Computed values

| compound | symmetry | system | method | result | experiment |
|---|---|---|---|---|---|
| RuPb₂ | I4/mcm, #140 | P = 1.5 GPa | r2SCAN | length of lattice vector a 6.612 Å; lattice parameter c 5.900 Å; density 13.27 g cm⁻³; mean nearest-neighbor separation 2.874 Å; minimum first-shell distance around Ru 2.874 Å; d_max from Ru to its first coordination shell 2.950 Å | - |
| zinc-blende mercury telluride | - | - | rev-vdW-DF2 | average volume per atom 37.1 Å3/atom | volume = 34.01 Å³/atom (diffraction) |
| SnSi₇ | I4̄2m, #121 | - | GFN1-xTB (tight binding) | average volume per atom 22.9 Å3/atom | - |
| LuTi₂AlGa₃ | Fmm2, #42 | - | r2SCAN | electronic density of states near the Fermi level (within about 0.4 eV) 0.741 states/eV per atom; ω_max(Γ) of the simulation cell 365.1 cm⁻¹; ΔH_mix relative to LuTi₂Ga₄ (I4/mmm) and LuTi₂Al₄ (I4/mmm) -2.855 meV atom⁻¹ | - |
| LaPdMgGa₂ | F222, #22 | - | BEEF-vdW | electronic density of states near the Fermi level (within about 0.2 eV) 0.865 states/eV per atom | - |
| Mg₄Cd₂TeSe₅ | P1, #1 | - | PBEsol | hole effective mass mh* harmonically averaged over directions 0.484 m₀; Hill-averaged shear modulus GH 13.95 GPa; VRH-averaged elastic modulus E 38.03 GPa; ω_max(Γ) of the simulation cell 285.9 cm⁻¹; ΔH_mix relative to Mg₂CdTe₃ (Cmc21) and Mg₂CdSe₃ (Cmc21) 7.634 meV atom⁻¹; Voigt-Reuss-Hill Poisson ratio ν_VRH 0.363 | - |
| SrAuSi | P63/mmc | - | PBEsol | lowest zone-centre optic mode frequency (negative when imaginary) 53.51 cm⁻¹ | - |
| Ni₃Sb | Pm3̄m, #221 | - | HSE06 | electronic density of states near the Fermi level (within about 0.2 eV) 0.655 states/eV per atom; mean magnitude of the group velocity on the Fermi surface 4.089 10⁵ m/s | - |
| Pt₅AlSn | P4/mmm, #123 | - | r2SCAN | average volume per atom 16.7 Å3/atom | - |
| CaAl₂Cu₄ | I4/mmm, #139 | - | PBEsol | ΔEf -0.23 eV atom⁻¹ | - |
| SiGe | Amm2 | +1.5% shear strain between [100] and [001] | Tersoff (force field) | lowest zone-centre optic mode frequency (negative when imaginary) 124.6 cm⁻¹ | - |
| germanium monoxide (GeO) | Imm2, #44 | P = 4 GPa | optPBE-vdW | average volume per atom 16.6 Å3/atom | - |